{"formula": "yttrium orthoniobate", "sg": "#115", "case": "under 12 GPa pressure", "expt.": "YNbO4 (C2/c) at ambient pressure: band gap = 4.4 eV (transmittance)", "xc": "LDA", "calculated band-gap energy [eV]": 1.4}
{"formula": "MoWS3Se", "case": "sheet", "xc": "PBE", "remark": "doubtful", "valence band maximum below the vacuum level [eV]": 5.8}
{"formula": "cubic caesium lithium molybdate", "xc": "SevenNet-l3i5 (machine-learned potential)", "bulk elastic modulus [GPa]": 32}
{"formula": "LiCdMnF₆", "sg": "#15", "xc": "PBE+U", "V/N [A^3/atom]": 13}
{"formula": "molybdenum(IV) selenide", "case": "two-dimensional structure, at the lattice parameters of MoS₂", "xc": "HSE06", "calculated E_g^dir [eV]": 2.458}
{"formula": "molybdenum mononitride", "sg": "#194", "xc": "LDA", "electronic DOS in a window of about ±0.2 eV centered on the Fermi energy [states/eV per atom]": 0.389}
{"formula": "VFeP₂S₆", "sg": "#5", "case": "under biaxial strain of +1% in the (001) plane", "xc": "rVV10", "largest on-site spin moment [Bohr magnetons]": 2.990, "E(ε) − E(0) [meV/atom]": 1.744, "mean in-plane normal stress in the tension-positive convention [GPa]": 1.413}
{"formula": "Na2TaNbO6", "sg": "R-3", "xc": "SevenNet-l3i5 (machine-learned potential)", "G_VRH [GPa]": 54.51, "isotropic Young's modulus in the Voigt–Reuss–Hill (VRH) scheme [GPa]": 143.3, "c11 [GPa]": 235.5, "c12 [GPa]": 69.04, "c13 [GPa]": 82.49, "c33 [GPa]": 222.9}